First-principles data

crystal	symmetry	case	functional	remark	result	experimental value
KLiTa2O6	R32	-	PBE	doubtful: it includes the strain energy of another functional's geometry	ΔEf -2.61 eV atom⁻¹	-
Ca3MgF8	Cmmm, no. 65	-3% isotropic strain within the (010) plane	PBE	-	volume per atom 12.5 Å3/atom	-
Ge5SiN8	R-3m, no. 166	-	PBEsol	without LO-TO splitting	highest-frequency Γ mode without LO–TO splitting 849 cm^-1	-
CoRhBO4	Pnma, no. 62	-	r2SCAN	-	largest local magnetic moment (spin contribution) 2.660 μB	-
Mn2Sb2Te5	P-3m1, no. 164	+1.5% [11-20] uniaxial strain	PBE+D3(BJ)	-	mean lateral strain ε_lat -0.445 %	-
Ti3CN2	Immm, no. 71	-1.6% isotropic strain within the (001) plane	PET-OMAD-S (machine-learned potential)	-	volume per atom 9.3 Å3/atom	-
Si6C5Ge	Cm	+2.4% biaxial strain in the (001) plane	PBE	-	volume per atom 12.4 Å3/atom	-
wurtzite GaP	P63mc	-1.5% biaxial strain in the (0001) plane, other dimensions held	GFN1-xTB (tight binding)	-	strain energy Es 5.706 meV atom⁻¹; direction-averaged in-plane stress σip (positive for tension) -2.787 GPa	-
GaAl2PAs2	Imm2, no. 44	lattice parameters set to InAl2PAs2 values	PBE	-	lowest q = 0 optical phonon frequency ν_opt (minus sign if imaginary) 99.21 cm^-1	-
tausonite (SrTiO3)	-	+2% isotropic strain within the (001) plane	PBEsol	-	lowest q = 0 optical phonon frequency ν_opt (minus sign if imaginary) -193.7 cm^-1; average high-frequency dielectric constant 6.373; polarization-averaged long-wavelength refractive index 2.525; Δn (ne − no) 0.035	unstrained SrTiO3 (Pm-3m): electronic permittivity 6.2 (square of refractive index), refractive index 2.49; unstrained SrTiO3 (phase not stated): size of the birefringence 0.001 (single crystal, 99% 18O-substituted, ferroelectric, approximate low-temperature maximum, zero field, rotating analyzer)
Au2AlSn	P-6m2, no. 187	-1.5% [0001] uniaxial strain	PW91	-	volume per atom 21.2 Å3/atom	-
V2SSe3	P3m1	-1% biaxial strain in the (0001) plane	LDA	doubtful	volume per atom 17.9 Å3/atom	-
B2 CoAl	Pm-3m	+1% biaxial strain in the (110) plane, other dimensions held	EAM (force field)	-	lowest q = 0 optical phonon frequency ν_opt (minus sign if imaginary) 345.8 cm^-1	-
hcp Ru	P63/mmc, no. 194	-	GFN1-xTB (tight binding)	-	volume per atom 14.1 Å3/atom	volume 13.57 Å³/atom (diffraction)
Sc2Co3Si	P63/mmc, no. 194	-	PBE	-	largest local magnetic moment (spin contribution) 0.000 μB	-
Si5CGe4	R3m, no. 160	+2% axial strain along [0001] at fixed cross-section	PBEsol	-	electronic DOS in a window of about ±0.2 eV centered on the Fermi energy 0.102 states/eV per atom; strain energy Es 4.779 meV atom⁻¹; uniaxial stress σ (positive in tension) 4.012 GPa	-
SnAl3	Cmmm, no. 65	-	PBEsol	without LO-TO splitting	highest-frequency Γ mode without LO–TO splitting 254 cm^-1	-
HfTi3Si4	Pm, no. 6	-	PBEsol	-	minimum first-shell distance around Ti 2.544 angstrom; longest Ti–X distance (X = first-shell neighbor) 2.815 angstrom	-
SiGe	C2/m	-	PBE	-	directionally averaged hole effective mass (harmonic mean) 0.126 m_0	-
Na11Li3Mn2O9	P3, no. 143	-	PBE+U	-	magnetic moment per atom 0.40 μB/atom	-
SrGa2In2	Imm2, no. 44	lattice parameters set to SrGa2Al2 values	PBE	-	electronic DOS in a window of about ±0.2 eV centered on the Fermi energy 0.207 states/eV per atom	-
Ge4SSe3	Pm, no. 6	-1% [001] uniaxial strain	LDA	-	strain energy Es 0.455 meV atom⁻¹; uniaxial stress σ (positive in tension) -0.695 GPa	-
bcc Bi	-	-	r2SCAN	-	electronic DOS in a window of about ±0.2 eV centered on the Fermi energy 0.647 states/eV per atom; Fermi-surface average of vF 13.73 10⁵ m/s	-
lonsdaleite (C)	P63/mmc, no. 194	under biaxial strain of +2% in the (0001) plane, other dimensions fixed	SCC-DFTB (tight binding)	-	effective mass of electrons 0.52 m_0	unstrained C (diamond, Fd-3m): electron mass 0.386 m_e (single crystal, conductivity, time-resolved cyclotron resonance)